First-principles data

Within HISS, the (10-11) surface of Mn3Ge in P63/mmc (6.0 Å film) is found to have a calculated bandgap energy of 0.00 eV. Experimentally, bulk Mn3Ge (phase not stated) has a band gap of 0 eV (a metal, no gap).
C40 TiSi2 in P6222 was studied in PET-OMat-S (machine-learned potential), where its mean atomic volume equals 14.2 Å³/atom. Experiment gives TiSi2 (Fddd) a volume of 14.14 Å³/atom (diffraction).
RbKBa4Bi2O10 in C2/m was studied in MACE-MPA-0 (machine-learned potential), where its shear modulus (VRH average) equals 29.10 GPa, its VRH Young's modulus equals 75.86 GPa, its maximum phonon frequency at Γ (simulation cell) equals 586.0 1/cm, its alloy formation enthalpy from the Immm parent compounds KBa2BiO5 and RbBa2BiO5 equals -0.599 meV per atom, its isotropic Poisson ratio (VRH) equals 0.303 and its longitudinal wave speed cL in a polycrystal equals 4.221 km/s.
Y4Zn2SnSiN8 in #8 was studied in DFT (r2SCAN) (remark: doubtful: it includes the strain energy of another functional's geometry), where its formation enthalpy equals -1.03 eV per atom.
ordered Ba0.5Ca0.5Pb2 in #62 was studied in hybrid DFT (HSE06), where its calculated bandgap energy equals 0.00 eV.
Within N12, barium substituting for lanthanum in La2Rh4AgSb3 in #115 (1 in 8) is found to have a density of electronic states g(E) within roughly 0.4 eV on either side of the Fermi level of 0.695 states/eV per atom.
Within rev-vdW-DF2, a (100) slab of RhAl8 in #139 (8.4 Å film) is found to have a work function of 4.12 eV.
F substituting for O in anti-CdI2-type Ti2O in P-3m1 (1 in 9) was studied in DFT (PBEsol), where its density of electronic states g(E) within roughly 0.4 eV on either side of the Fermi level equals 0.456 states/eV per atom.
Within DFT (LDA), the (11-20) surface of MoZnInF6 in P312 (11.0 Å film) is found to have an ionization potential of 4.44 eV.
Within r2SCAN+rVV10, Zr5NiZn4 in P4/mmm is found to have a formation enthalpy of -0.31 eV per atom.
Within DFT (LDA), a (100) slab of La4Ag3Sn in #139 (13.5 Å film) is found to have a work function of 3.40 eV.
Within DFT (PBEsol), Zn10S2TeSe7 in #5 (middle pair) (remark: doubtful: the cell, or its vacuum, may be too small for this result) is found to have an energy of the pair relative to the two isolated defects of -0.019 eV.
A (100) slab of Mg2AgGaSe4 in #121 (8.9 Å film) was studied in DFT (r2SCAN), where its specific surface energy equals 0.77 J/m^2.
Within DFT (r2SCAN), SrTeO4 in #13 is found to have a formation enthalpy of -1.89 eV per atom.
Within DFT (LDA), lead substituting for germanium (next to 6 Fe and 3 Mn) in MnFeGe in #157 (1 in 9) (remark: doubtful) is found to have a M_tot per cell of 41.43 Bohr magnetons.
Within hybrid DFT (HSE06), indium substituting for germanium (site 4 of 5) in ordered Sn0.1Ge0.9 in #8 (1 in 27) is found to have a density of electronic states g(E) within roughly 0.4 eV on either side of the Fermi level of 0.121 states/eV per atom.